Computed values

formula  space group  case  theory  remark  result  observed
HfF4  P42/m  -  DFT (r2SCAN)  -  electronic permittivity 2.61; ionic permittivity 6.97; refractive index 1.62; birefringence 0.001; reflectance below the gap 0.055; electronic polarisability 4.95 Å³ per formula unit  HfF4 (C2/c): size of the birefringence 0.04 (at 589 nm)
CaCoSi2O6  C2/c  at 300 K  r2SCAN+U  -  lattice thermal conductivity within one 100 nm grain (a) 4.2 W/(m K); lattice thermal conductivity within one 100 nm grain (b) 3.6 W/(m K); lattice thermal conductivity within one 100 nm grain (c) 7.4 W/(m K)  -
SrCo2Fe(PO4)3  Imma  -  r2SCAN+U  -  mean on site force constant (Sr) 87 N/m; mean on site force constant (Co) 183 N/m; mean on site force constant (Fe) 265 N/m; mean on site force constant (P) 980 N/m; mean on site force constant (O) 334 N/m  -
Ag$_{2}$HgSiTeSe$_{3}$  Cm  -  HSE06+SOC  -  undoped carriers of each sign (600 K) 1.1e+16 per cm³; undoped carriers of each sign (900 K) 3e+17 per cm³  -
olivine-type CaYbInS$_{4}$  -  at T = 300 K  r2SCAN+rVV10  -  median free path (heat carriers) 81 nm; median speed (heat carriers) 1.9 km/s; median lifetime (heat carriers) 34 ps  -
tantalum oxide Ta$_{2}$O$_{5}$  C2/m  -  DFT (r2SCAN)  -  volume 13.8 Å³/atom  Ta2O5 (Pmmm): volume 12.73 Å³/atom (diffraction)
Fe$_{2}$AsP$_{3}$  Pm  -  DFT (r2SCAN)  -  theoretical band gap 0.52 eV  -
iron bromide FeBr$_{3}$  R-3  -  r2SCAN+U+rVV10 and HSE06  -  electronic permittivity 5.05; ionic permittivity 4.06; refractive index 2.25; birefringence 0.340; reflectance below the gap 0.147; electronic polarisability 15.1 Å³ per formula unit  -
CaAsP  Pm  at T = 300 K  DFT (r2SCAN)  -  median free path (heat carriers) 24 nm; median speed (heat carriers) 2.6 km/s; median lifetime (heat carriers) 8.1 ps  -
TlPO$_{3}$  P2$_{1}$/c  p-type carriers  r2SCAN+SOC  -  Seebeck coefficient at 300 K (doping 1e+18 per cm³) 714 μV/K; Seebeck coefficient at 300 K (doping 1e+19 per cm³) 516 μV/K; Seebeck coefficient at 300 K (doping 1e+20 per cm³) 322 μV/K; Seebeck coefficient at 300 K (doping 1e+21 per cm³) 150 μV/K  -
strontium scandium iridium oxide Sr$_{3}$ScIrO$_{6}$  R-3c  -  DFT (r2SCAN)  -  formation energy -2.79 eV/atom  -
Ba2NiPtO6  P-3m1  holes  r2SCAN+U+SOC  The undoped crystal's own electrons and holes change the coefficient by 10 μV/K or more up to 10¹⁹ per cm³ at 900 K, and the second set's often at heavier doping and lower temperature too. Those values, of which some even have their sign reversed, hang on the gap, and on giving electrons and holes the same relaxation time. HSE06 gives these bands a gap of 2.47 eV; The holes are so heavy that they may hop rather than move in bands, which the calculation assumes  Seebeck coefficient at 900 K (doping 1e+18 per cm³) -332 μV/K; Seebeck coefficient at 900 K (doping 1e+19 per cm³) 568 μV/K; Seebeck coefficient at 900 K (doping 1e+20 per cm³) 447 μV/K; Seebeck coefficient at 900 K (doping 1e+21 per cm³) 248 μV/K  -
Sr6Al7O16  I-43d  -  DFT (r2SCAN)  -  rms displacement along one axis at 298 K (Sr) 0.085 Å; rms displacement along one axis at 298 K (Al) 0.068 Å; rms displacement along one axis at 298 K (O) 0.088 Å  -
praseodymium ruthenium germanide PrRuGe  P4/nmm  -  DFT (r2SCAN)  -  highest phonon energy 31 meV  -
calcium gallium arsenide Ca$_{3}$GaAs$_{3}$  Pnma  -  DFT (r2SCAN)  -  vibrational free energy (50 K) 28 meV/atom; vibrational free energy (100 K) 25 meV/atom; vibrational free energy (200 K) 5 meV/atom; vibrational free energy (298 K) -26 meV/atom; vibrational free energy (600 K) -164 meV/atom; vibrational free energy (1000 K) -406 meV/atom  -
barium zinc sulfide BaZnS$_{2}$  Pnma  -  r2SCAN+rVV10  without LO-TO splitting  highest zone-center phonon 371 cm-1  -
Zn2Ta2O7  C2/m  electrons  HSE06+SOC  -  highest power factor over relaxation time (300 K) 5.3 ×10¹⁰ W/(m K² s); highest power factor over relaxation time (600 K) 13 ×10¹⁰ W/(m K² s); highest power factor over relaxation time (900 K) 19 ×10¹⁰ W/(m K² s)  -
copper molybdenum oxide Cu$_{2}$MoO$_{4}$  Fddd  p-type carriers  r2SCAN+SOC  -  Seebeck coefficient at 900 K (doping 1e+18 per cm³) 697 μV/K; Seebeck coefficient at 900 K (doping 1e+19 per cm³) 500 μV/K; Seebeck coefficient at 900 K (doping 1e+20 per cm³) 304 μV/K; Seebeck coefficient at 900 K (doping 1e+21 per cm³) 124 μV/K  -
KNiH$_{9}$C$_{2}$O$_{10}$  P-1  -  r2SCAN+U  -  formation energy -1.34 eV/atom  -
lanthanum magnesium copper phosphide LaMgCuP$_{2}$  P3m1  -  DFT (r2SCAN)  -  formation energy -1.06 eV/atom  -
magnesium titanium nickel antimonide MgTiNi$_{2}$Sb$_{2}$  I-42d  p-type carriers  HSE06+SOC  -  Seebeck coefficient at 900 K (doping 1e+18 per cm³) 97 μV/K; Seebeck coefficient at 900 K (doping 1e+19 per cm³) 298 μV/K; Seebeck coefficient at 900 K (doping 1e+20 per cm³) 290 μV/K; Seebeck coefficient at 900 K (doping 1e+21 per cm³) 141 μV/K  -
barium lanthanum rhodium oxide Ba$_{3}$LaRhO$_{6}$  R-3c  at T = 300 K  DFT (r2SCAN)  -  lattice thermal conductivity (a) 3.8 W/(m K); lattice thermal conductivity (b) 3.8 W/(m K); lattice thermal conductivity (c) 5.7 W/(m K)  -
strontium tantalum nitride Sr$_{2}$TaN$_{3}$  Cmc2$_{1}$  p-type carriers  HSE06+SOC  -  Seebeck coefficient at 600 K (doping 1e+18 per cm³) 785 μV/K; Seebeck coefficient at 600 K (doping 1e+19 per cm³) 587 μV/K; Seebeck coefficient at 600 K (doping 1e+20 per cm³) 389 μV/K; Seebeck coefficient at 600 K (doping 1e+21 per cm³) 198 μV/K  -
AgCrP$_{2}$Se$_{6}$  C2  -  hybrid DFT (HSE06)  -  electronic permittivity 8.05; refractive index 2.84; birefringence 0.794; reflectance below the gap 0.229; electronic polarisability 39.0 Å³ per formula unit  -
wurtzite GaAs  P6$_{3}$mc  at T = 600 K  DFT (r2SCAN)  -  frequency below which heat is carried (50%) 63 cm-1; frequency below which heat is carried (90%) 130 cm-1  -
Ba(O$_{2}$)F$_{3}$  P-1  -  r2SCAN+rVV10 and HSE06  -  static dielectric constant 8.1  -
KSb2  C2/m  at 300 K  r2SCAN+rVV10  -  cubic forces at classical thermal displacements percent of harmonic 23; four phonon percent of heat carrying phonons scattering 14; tunnelling percent of conductivity 6  -
Nb$_{10}$Si$_{6}$C  P-31m  -  DFT (r2SCAN)  -  mean phonon frequency (Nb) 195 cm-1; mean phonon frequency (Si) 326 cm-1; mean phonon frequency (C) 546 cm-1  -
Ba$_{3}$Rh(CN)$_{3}$  P6$_{3}$/m  -  DFT (r2SCAN)  -  mean linear thermal expansion at 300 K 10.9 ppm/K; fully quasi harmonic thermal expansion at 300 K 11.6 ppm/K; mean Gruneisen parameter at 300 K 1.14; thermal pressure at 300 K 1.7 MPa/K; zero point swelling 0.60 % of volume; volume at 300 K 21.92 Å³/atom  -
CaBi4O9  P2/c  -  r2SCAN+SOC  The undoped crystal's own electrons and holes change the coefficient by 10 μV/K or more up to 10¹⁸ per cm³ at 900 K, and the second set's often at heavier doping and lower temperature too. Those values hang on the gap, and on giving electrons and holes the same relaxation time. r2SCAN usually makes a gap too narrow. HSE06 gives these bands a gap of 2.13 eV  undoped carriers of each sign (900 K) 8.1e+16 per cm³  -
KNiAl$_{2}$(PO$_{4}$)$_{3}$·2H$_{2}$O  C2/c  -  hybrid DFT (HSE06)  -  electronic permittivity 2.45; refractive index 1.57; birefringence 0.025; reflectance below the gap 0.049; electronic polarisability 21.2 Å³ per formula unit  -
ScAlCO  R-3m  -  DFT (r2SCAN)  -  rms displacement along one axis at 298 K (Sc) 0.076 Å; rms displacement along one axis at 298 K (Al) 0.059 Å; rms displacement along one axis at 298 K (C) 0.065 Å; rms displacement along one axis at 298 K (O) 0.072 Å  -